Calculated properties

Ti4PtAl5 [P4/mmm] | OFR2 (remark: doubtful: it includes the strain energy of another functional's geometry) | ΔEf -0.54 eV atom⁻¹
BeFeSi [I4mm], lattice parameters set to BeOsSi values | r²SCAN0 | calculated band gap 2.15 eV
CdZn3O4 [P-4m2], -2.25% (001) biaxial strain | LMBJ | calculated band gap 2.04 eV [experiment: CdZn3O4 (alloy, P63mc): band gap = 2.46 eV (film, near-band-edge luminescence)]
SbGaF6 [R-3] | evGW@r²SCAN | calculated minimum direct energy gap 7.635 eV
InAlSe2 [I-42d], at 1 GPa | DFT-r2SCAN | hole effective mass (harmonic mean over directions) 0.452 m₀
Hf3Co6B3Si2Ge [Fmm2], -2.25% (001) biaxial strain | DFT-PBEsol | volume 11.2 Å^3/atom
Ba4Ru2SO7 [C2/m] | PET-MAD-S 1.6 (machine-learned potential) | K0 93 GPa
CN6O [Pnma], under an applied pressure of 1 GPa | r²SCANh | calculated band gap 4.58 eV